First-principles data

Within rev-vdW-DF2, GeBi₂Sb₂Te₇ (No. 164) is found to have a computed smallest valence-to-conduction band gap at the same k-point of 0.250 eV.
Within PBE0, beta-Si3N4 (P63/m) (started as P63) is found to have a computed smallest valence-to-conduction band gap at the same k-point of 6.769 eV. Experiment gives Si3N4 (cubic spinel, Fd-3m) a band gap of 4.8 eV (powder, soft X-ray absorption and emission spectroscopy).
Within GW (G0W0@PBE), CuAu-type Ga₀.₅In₀.₅P (at p = 1.5 GPa) is found to have a computed smallest valence-to-conduction band gap at the same k-point of 1.735 eV. Measurements on Ga0.5In0.5P (alloy, F-43m) at ambient pressure find a band gap of 1.9 eV (298 K, direct, disordered, lattice-matched to GaAs, spectroscopic ellipsometry).
Within r2SCAN+D3(BJ), SiO2 (C2/c) is found to have a computed smallest valence-to-conduction band gap at the same k-point of 6.161 eV. Experimentally, SiO2 (P42/mnm) has an optical gap of 8.75 eV (single crystal, 290 K, optical absorption threshold).
ordered Ba₀.₇₅Sr₀.₂₅Te (No. 221) (uniaxial [110] strain of +2%) was studied in HSE06@PBE, where its computed smallest valence-to-conduction band gap at the same k-point equals 2.140 eV.
BaTeSe (No. 69) ((010) biaxial strain, ε = -1%) was studied in HSE06@PBE, where its computed smallest valence-to-conduction band gap at the same k-point equals 1.947 eV.
Within PBE0@PBE, SnSi₅ (No. 44) (at p = 1.5 GPa) is found to have a computed smallest valence-to-conduction band gap at the same k-point of 1.742 eV.
ordered Hf₀.₇₅Ti₀.₂₅O₂ (No. 65) was studied in HSE06, where its computed smallest valence-to-conduction band gap at the same k-point equals 3.150 eV.
Within GW (G0W0@PBE), zinc-blende SnC is found to have a computed smallest valence-to-conduction band gap at the same k-point of 1.331 eV.
Within r2SCAN+D4, A-type La₂O₃ ((10-10) biaxial strain, ε = -0.75%) is found to have a computed smallest valence-to-conduction band gap at the same k-point of 4.364 eV. Measurements on La2O3 (C-form, Ia-3) find an optical gap of 5.6 eV (film, onset of strong absorption, UV absorption edge).
K₂NaGaP₂ (No. 72) (uniaxial [010] strain of +3%) was studied in GLLB-SC (remark: doubtful: the k-points may have missed a band edge, or a crossing of bands), where its computed smallest valence-to-conduction band gap at the same k-point equals 3.165 eV.
YInN2 (C2/m) (+2% uniaxial strain along [100]) was studied in PBEsol, where its computed smallest valence-to-conduction band gap at the same k-point equals 0.541 eV.
Zr₂PbSiO₈ (No. 119) (uniaxial [001] strain of +1.6%) was studied in PBE0@PBE, where its computed smallest valence-to-conduction band gap at the same k-point equals 4.610 eV.
zinc-blende AgI was studied in HSE06, where its computed smallest valence-to-conduction band gap at the same k-point equals 2.511 eV. Experiment gives AgI (F-43m) a band gap of 2.8 eV (zincblende).
ordered GaP₀.₄As₀.₆ (No. 119) ((001) biaxial strain, ε = -0.8%) was studied in LDA, where its computed smallest valence-to-conduction band gap at the same k-point equals 1.039 eV. Measurements on unstrained GaP0.4As0.6 (alloy, F-43m) find a band gap of 1.91 eV (300 K).
ordered Cd₀.₅Hg₀.₅CaS₂ (No. 156) was studied in PBEsol, where its computed smallest valence-to-conduction band gap at the same k-point equals 0.780 eV.
ordered Sr₀.₅Ca₀.₅Zr₀.₅Ti₀.₅O₃ (No. 216) was studied in SCAN, where its computed smallest valence-to-conduction band gap at the same k-point equals 2.847 eV.
ordered Mg₀.₅Cd₀.₅GeO₃ (No. 146) was studied in PBE, where its computed smallest valence-to-conduction band gap at the same k-point equals 2.408 eV.
Within optB88-vdW, LiCuIn2Te4 (I-4) (+3% biaxial strain in the (001) plane) is found to have a computed smallest valence-to-conduction band gap at the same k-point of 0.567 eV.
Ba3ZnP2S (P4/mmm) was studied in PBE0, where its computed smallest valence-to-conduction band gap at the same k-point equals 2.170 eV.
Within PBE, Ba2ZrTiO6 (P4/mmm) (+2% biaxial strain in the (001) plane, other dimensions held) is found to have a computed smallest valence-to-conduction band gap at the same k-point of 2.200 eV.
Within HSE06@PBE, Sr2ZrSnO6 (P4/m) (+1% biaxial strain in the (110) plane, other dimensions held) is found to have a computed smallest valence-to-conduction band gap at the same k-point of 5.539 eV.
Within PBEsol, SnO2 (C2/c) is found to have a computed smallest valence-to-conduction band gap at the same k-point of 1.169 eV. As measured, SnO2 (P42/mnm) has a band gap of 3.6 eV (n-type).
Within PBE, Y3Sc3GaN7 (R3m) is found to have a computed smallest valence-to-conduction band gap at the same k-point of 1.015 eV.
spinel Ge₃N₄ was studied in LDA, where its computed smallest valence-to-conduction band gap at the same k-point equals 2.153 eV.
Within PBEsol+SOC, ordered GeS₀.₅Te₀.₅ (No. 8) ((001) biaxial strain, ε = -1%) is found to have a computed smallest valence-to-conduction band gap at the same k-point of 0.525 eV.
Cu2ScGaO4 (P-3m1) was studied in PBEsol, where its computed smallest valence-to-conduction band gap at the same k-point equals 1.516 eV.
Within PBE, SnSi2GeO8 (C2) (+1.2% uniaxial strain along [010]) is found to have a computed smallest valence-to-conduction band gap at the same k-point of 3.483 eV.
Within HSE06, open-framework Si (Si24) (No. 63) is found to have a computed smallest valence-to-conduction band gap at the same k-point of 1.141 eV. Experiment gives Si (Cmcm) a smallest direct gap of 1.51 eV (single crystal, optical absorption).
Within PBEsol, ScIn₂YN₄ (No. 156) (+3% (11-20) biaxial strain, out-of-plane dimension fixed) is found to have a computed smallest valence-to-conduction band gap at the same k-point of 0.704 eV.
NaBiTi₂O₆ (No. 146) (at p = 4 GPa) was studied in PBE, where its computed smallest valence-to-conduction band gap at the same k-point equals 2.741 eV. When Na0.5Bi0.5TiO3 (alloy, R3c) at ambient pressure is measured, the optical gap is 3.03 eV (ceramic, UV-visible).
ZrPtS4 (C2/m) (+1.5% biaxial strain in the (100) plane) was studied in HSE06@PBE, where its computed smallest valence-to-conduction band gap at the same k-point equals 1.563 eV.